First-principles data

Calculations on WTaS2Se2 (space group P3m1) (at 4 GPa) with DFT (LDA) yield a volume per atom of 18 Å³/atom.
Calculations on Bi4NI (space group P3m1) with rev-vdW-DF2 yield a cell parameter a of 3.945 Å, a c of 25.58 Å, a mass per unit volume of 9.410 g/cm^3 and a mean distance to the closest neighbouring atom of 2.898 Å.
Calculations on HfBaGe2Cl (space group Cc) (uniaxial [100] strain of -1.2%) with DFT (r2SCAN) yield a distance from Cl to its farthest first-shell neighbor of 2.627 Å and a mean ε_trans of 0.274 %.
With PET-MAD-S 1.6 (machine-learned potential), we obtain for Hg2NF (space group R3m) a volume per atom of 19 Å³/atom.
With DFT-PBE, we obtain for Hf2Ta5N7 (space group C2/m) a mean distance between the tantalum site and the 6 closest atoms of 2.230 Å.
Calculations on ordered In0.75Ga0.25P (space group P-43m) with DFT-PBE yield a Poisson's ratio (Hill) of 0.267, an estimated Vickers hardness (empirical correlation) of 5.262 GPa, a v_L (polycrystal) of 4.946 km s⁻¹, a polycrystalline shear wave velocity of 2.790 km s⁻¹ and a Debye temperature Θ_D from the average sound velocity of 316.2 K.
Calculations on ordered Sn0.5Si0.125Ge0.375 (space group P3m1) with DFT-PBEsol yield a cell parameter a of 4.286 Å, a c of 14.15 Å, a mass per unit volume of 5.317 g/cm^3, a mean distance to the closest neighbouring atom of 2.568 Å, a smallest first-neighbour distance of germanium of 2.462 Å and a distance from Ge to its farthest first-shell neighbor of 2.654 Å.
Calculations on YLa3O6 (space group Cm) with r2SCAN+rVV10 yield an electron effective mass m* of 1.23 m0.
With rSCAN, we obtain for Cu5Lu (space group F-43m) ((001)-plane biaxial strain: +2%) a density of states N(E) averaged over approximately E_F ± 0.2 eV of 0.511 states/eV per atom.
With MACE-MPA-0 (machine-learned potential), we obtain for MgBaAsCl (space group P4/nmm) an enthalpy of formation of -1.3 eV/atom.
Calculations on cubic lanthanum aluminate with DFT-PBE (remark: doubtful) yield a reciprocal of the direction-averaged inverse hole effective mass of 0.850 m0.
With DFT-PBEsol, we obtain for α-quartz silica ((0001)-plane biaxial strain: -2%) a strain energy of 3.345 meV per atom and an average in-plane stress (σ_xx + σ_yy)/2 (tensile > 0) of -1.690 GPa.
Calculations on PdIn (space group P-6m2) with DFT (r2SCAN) yield a mass per unit volume of 10.04 g/cm^3, a mean distance to the closest neighbouring atom of 2.786 Å, a cell parameter a of 3.174 Å, a c of 4.197 Å and a mean distance between the palladium site and the 12 closest atoms of 2.980 Å.
Calculations on NiCo2Ru3 (space group P-3m1) with SevenNet-0 (machine-learned potential) yield a Voigt–Reuss–Hill shear modulus of 40.03 GPa, a Young's modulus (Voigt–Reuss–Hill average) of 113.9 GPa, an elastic constant C11 of 325.3 GPa, an elastic constant C12 of 218.3 GPa, an elastic constant C13 of 190.3 GPa and an elastic constant C33 of 352.1 GPa.
With Stillinger-Weber (force field), we obtain for Cd6S5Se (space group Cm) ((001)-plane biaxial strain: +2%) a volume per atom of 26 Å³/atom.
With PBE+D3(BJ), we obtain for MoSbBr (space group P-6m2) (at 2 GPa) a cell parameter a of 3.215 Å, a c of 13.95 Å, a mass per unit volume of 7.915 g/cm^3, a mean distance to the closest neighbouring atom of 2.706 Å, a smallest first-neighbour distance of molybdenum of 2.641 Å and a distance from Mo to its farthest first-shell neighbor of 2.771 Å.
With DFT-PBEsol, we obtain for GeCS4 (space group I-4) (using the GeSiS4 cell parameters) a frequency of the lowest Γ-point optical mode (negative values denote imaginary frequencies) of 96.91 cm^-1, a ⟨ε_∞⟩ of 6.493 and a polarization-averaged long-wavelength refractive index of 2.548.
Calculations on SbAlNP (space group P3m1) with DFT-PBEsol yield a mass per unit volume of 4.251 g/cm^3, a mean distance to the closest neighbouring atom of 2.123 Å, a cell parameter a of 3.912 Å, a c of 5.710 Å and a mean distance between the antimony site and the 4 closest atoms of 2.384 Å.
As measured, ZnCd2Se3 (alloy, P63mc) has a band gap of 1.99 eV (295 K, photoluminescence). With DFT (LDA), we obtain for ZnCd2Se3 (space group I-4m2) a calculated lowest direct band-gap energy E_dir of 0.415 eV.
Calculations on tantalum diphosphide (space group C2/m) with DFT-PBEsol yield a mean distance between the tantalum site and the 11 closest atoms of 2.736 Å.
Calculations on Ta2NbTi2C5 (space group R3m) (under uniaxial strain of -2.25% in the [0001] direction, other dimensions fixed) with DFT (r2SCAN) yield a density of states N(E) averaged over approximately E_F ± 0.2 eV of 0.304 states/eV per atom, a strain energy of 9.980 meV per atom and a longitudinal stress in uniaxial tension (+) or compression (−) of -13.09 GPa.
With DFT-PBEsol, we obtain for InLiCs2Cl6 (space group R-3m) a reciprocal of the direction-averaged inverse hole effective mass of 1.560 m0.
With DFT (LDA), we obtain for ordered Ga0.5Al0.5P0.5Sb0.5 (space group P3m1) (remark: doubtful: the gap is so narrow that the bands may be inverted) a reciprocal of the direction-averaged inverse hole effective mass of 0.162 m0.
Calculations on Pt4IrAl3 (space group P3m1) with MACE-MPA-0 (machine-learned potential) yield a volume per atom of 15 Å³/atom.